Simulation summary

According to HSE06, CsIn2KPb2 (P4mm) ([100]–[001] shear strain: +3.38%) has an energy relative to the unstrained cell of 0.535 meV/atom and a shear stress of 0.164 GPa.
At the PBEsol level, AgNb2 (P4/nmm) shows a resistivity times mean free path, ρλ (along c) of 11.72 10⁻¹⁶ Ω m².
According to MS-PBEl, cubic perovskite Cl3CsMg (remark: doubtful) has a hole mass (harmonic mean over directions) of 1.481 m_e.
At the r2SCAN level, ordered ZnTe0.25Se0.75 (P-43m) shows a hole mass (harmonic mean over directions) of 0.259 m_e, a highest zone-centre vibration of the computed cell of 199.9 cm⁻¹ and an energy of mixing from ZnTe and ZnSe in the F-43m structure of 19.85 meV/atom.
According to PBEsol, Al5Ir4Pt (P4/mmm) has an elastic constant C33 of 263.6 GPa, an elastic constant C44 of 118.5 GPa, a Poisson's ratio (Hill average) of 0.317, a longitudinal speed of sound in a polycrystal of 5.206 km/s, a transverse speed of sound in a polycrystal of 2.694 km/s and an elastic Debye temperature of 376.2 K.
At the LDA level, L12 Ni3Pd (Pm-3m) shows a lowest optical phonon at the zone centre (negative if imaginary) of 175.2 cm⁻¹.
According to HSE06, InAl5P3Bi3 (P3m1) has a computed band gap of 0.00 eV.
At the LDA level, HfNb3S6 (R-3) shows a formation energy of -1.26 eV/atom.
According to r²SCAN+rVV10, AlAs3Ga3P (R3m) has a computed smallest direct gap of 1.513 eV.
At the GFN1-xTB (tight binding) level, ZrSe3 (P21/m) (-2% uniaxial strain along [010]) shows a density of states within about 0.2 eV of the Fermi level of 0.066 states/eV per atom, an energy relative to the unstrained cell of 2.783 meV/atom and a uniaxial stress, positive in tension of -1.949 GPa.
According to PBEsol, AsAu2S4Sb (P1) (-3% (010) biaxial strain) has a volume of 23.4 Å³/atom.
According to r2SCAN, BaGa3Mg (I-4m2) has a formation energy of -0.45 eV/atom.
At the PBEsol level, CuRh3 (P4/mmm) (on the lattice of IrRh3) shows a computed band gap of 0.00 eV.
According to LDA (VWN), AlGaMnTi (I4/mmm) has a density of states within about 0.4 eV of the Fermi level of 0.729 states/eV per atom, a spin polarisation near the Fermi level of -11.28 % and a largest spin moment on one atom of 2.231 μB.
At the MACE-MPA-0 (machine-learned potential) level, F6In2MnZn (Fm-3m) shows a longitudinal speed of sound in a polycrystal of 4.587 km/s, a transverse speed of sound in a polycrystal of 2.360 km/s and an elastic Debye temperature of 315.1 K.
At the PET-MAD-S 1.6 (machine-learned potential) level, AsPdRu (P4/nmm) shows a formation energy of -0.24 eV/atom.
According to HSE06, CdMg2Te5Zn2 (I-4m2) has a computed smallest direct gap of 2.244 eV, a hole mass (harmonic mean over directions) of 0.354 m_e, a shear modulus (Hill average) of 17.05 GPa, a Young's modulus (Hill average) of 44.95 GPa, an elastic constant C11 of 68.35 GPa and an elastic constant C12 of 20.77 GPa.
According to r2SCAN, RhSn2 (I4/mcm) (-1% (001) biaxial strain) has a volume of 19.5 Å³/atom. In experiments on unstrained RhSn2 (I4/mcm), the volume is 19.37 Å³/atom (diffraction).
According to HSE03, LuSe4Ta (P2/c) (remark: doubtful) has an electron effective mass of 1.13 m_e.
At the r2SCAN level, AlGaS4Sr (P4/nbm) shows an electron effective mass of 0.40 m_e.
At the EAM (force field) level, ZrTaAu (P4/nmm) (remark: doubtful: it relaxed to a cell whose proportions differ from the given one's by over 8%) shows a highest zone-centre vibration of the computed cell of 175.8 cm⁻¹.
According to LDA (VWN), CuRhScZn (F-43m) has a density of states within about 0.2 eV of the Fermi level of 0.591 states/eV per atom and a mean Fermi velocity of 4.951 10⁵ m/s.
According to r2SCAN, ordered La3Zn0.5Cd1.5 (Amm2) has a computed band gap of 0.00 eV.
According to r2SCAN, AlMoZn2 (P4/mmm) ([100]–[001] shear strain: +1.5%) has a mean distance to the nearest neighbour of 2.661 Å, a shortest distance from Zn to its first shell of neighbours of 2.661 Å and a longest distance from Zn to its first shell of neighbours of 2.772 Å.
At the r2SCAN level, Ag5Ca (F-43m) shows a volume of 19.9 Å³/atom.
At the LDA+SOC level, ordered TiSi0.5Ge0.5 (P2/m) (remark: doubtful: it includes the strain energy of another functional's geometry) shows a formation energy of -0.57 eV/atom.
According to r2SCAN, Fe2OsRuSi4Sr2 (C222) (remark: not the ground state) has a formation energy of -0.45 eV/atom.
At the r2SCAN level, Ti4Pt4In2BiSb (I-4) (+4.5% uniaxial strain along [110]) shows a lowest optical phonon at the zone centre (negative if imaginary) of 67.97 cm⁻¹.
According to PBEsol, InTiZr4 (P4/mmm) has an elastic constant C33 of 134.9 GPa, an elastic constant C44 of 45.72 GPa, a Poisson's ratio (Hill average) of 0.342, a longitudinal speed of sound in a polycrystal of 4.631 km/s, a transverse speed of sound in a polycrystal of 2.267 km/s and an elastic Debye temperature of 274.3 K.
At the r2SCAN level, Al3PdSr (I4mm) shows a resistivity from phonons at 300 K (in the basal plane) of 13.78 μΩ cm, a resistivity from phonons at 300 K (along c) of 14.03 μΩ cm, an electron-phonon coupling constant λ of 0.366 and an electrons' mean free path at 300 K of 9.787 nm.
At the r2SCAN level, stannite Ag2Se4SiZn (I-42m) shows a formation energy of -0.44 eV/atom.
At the PBEsol level, BaRaTe6 (P-4) shows a bulk modulus of 33 GPa.